## PtLa4AsTe2 [#10]
r²SCAN+rVV10 results
principal EFG component V_zz at the As site: 2.54 ×10²¹ V/m²
quadrupole asymmetry parameter for arsenic: 0.32
unsigned quadrupole coupling constant (QCC) of As: 19.1 MHz
position of the highest-frequency peak in the arsenic NQR spectrum: 9.70 MHz

## monoclinic wolframite-type CuWO4 [P2/c]
r2SCAN results
bandgap pressure coefficient α_P: -40.4 meV/GPa
computed band-gap deformation potential dE_g/d ln V: 5.38 eV
computed logarithmic volume derivative of the minimum direct bandgap: 5.77 eV
d ln M/d ln V: 0.07
inverse volume compressibility: 133 GPa
expt.: CuWO4 (triclinic cuproscheelite, P-1): bulk modulus 139 GPa (high-pressure powder x-ray diffraction)

## CuPt4CoFe2 [#99]
r2SCAN results
ω_p: 6.36 eV
rms band velocity at the Fermi level: 5.75 ×10⁵ m/s
interconnect figure of merit ρλ: 8.65 ×10⁻¹⁶ Ω m²
minimum unscreened plasma frequency: 5.48 eV
maximum plasma frequency: 6.76 eV
ρλ along the most favorable axis: 7.07 ×10⁻¹⁶ Ω m²

## GaCsBr4 [#62]
r²SCAN+rVV10 results
per-atom electron population of the occupied Cs(5p) states: 6.0
band center ε_5p − E_VBM of occupied Cs states: -6.37 eV
per-atom electron population of the occupied Ga(4s) states: 0.9
band center ε_4s − E_VBM of occupied Ga states: -6.87 eV
per-atom electron population of the occupied Ga(4p) states: 1.6
per-atom electron population of the occupied Br(4p) states: 5.4